{"compound": "HfSiO4", "space_group": "P-6m2", "system": "-1% biaxial strain in the (10-10) plane", "method": "r2SCAN meta-GGA", "remark": "without LO-TO splitting", "ω_max(Γ) [cm⁻¹]": 1214, "measured": "unstrained HfSiO4 (I41/amd): highest zone-centre phonon 1018 cm⁻¹ (Raman spectroscopy)"}
{"compound": "TaNb", "space_group": "P21/m, monoclinic", "method": "DFT (PBEsol)", "volume [Å³/atom]": 17.6}